Q: What does DFT (r2SCAN) give for a silicon dopant on a nitrogen site (SiN) (site 2 of 3) in Al₄N₃P (Pm, no. 6) (substitution level 1/12) (remark: doubtful)?
A: The substitution energy is 6.13 eV.

Q: What does DFT-PBEsol give for Hf₆Ga₂N (Fm-3m, no. 225)?
A: The volume is 17.8 Å³/atom.

Task: estimate the DFT-PBEsol result for a (110)-oriented surface of CuAsTe₃ (Cmc2₁, no. 36) (12.4 Å thin film).
Answer: surface energy 0.20 J/m2

Q: What does AM05 give for Lu₂Si₂O₇ (P4₁2₁2, no. 92)?
A: The computed widest gap near the Fermi level is 5.158 eV and the computed gap between filled and empty levels is 5.158 eV.
Measurements on Lu2Si2O7 (C2/m) find an optical gap of 7.15 eV (10 K, exciton peak in synchrotron VUV luminescence excitation).

Q: What does rMS-RPBEl give for a rhodium dopant on a zinc site (RhZn) in sphalerite ZnTe (substitution level 1/16) (remark: doubtful: it includes the strain energy of another functional's geometry)?
A: The substitution energy is 1.85 eV.

Q: What does HISS give for a (001)-oriented film of Ni₃Bi₂Te₂ (ca. 12 Å thick, in the ordered crystal's own setting, outermost Bi sites occupied by P)?
A: The computed band gap is 0.00 eV.

Q: What does DFT-PBEsol give for a manganese dopant on a titanium site (MnTi) (next to 5 C and 1 N) in TiNbCN (C2/m, no. 12) (substitution level 1/12)?
A: The substitution energy is 3.20 eV.

Q: What does revPBE0 give for In substituting for Al in rhombohedral LaAlO3 (R-3c) (1 in 8)?
A: The computed widest gap near the Fermi level is 6.515 eV and the computed gap between filled and empty levels is 6.515 eV.
When undoped LaAlO3 (perovskite, R-3c) is measured, the band gap is 5.6 eV.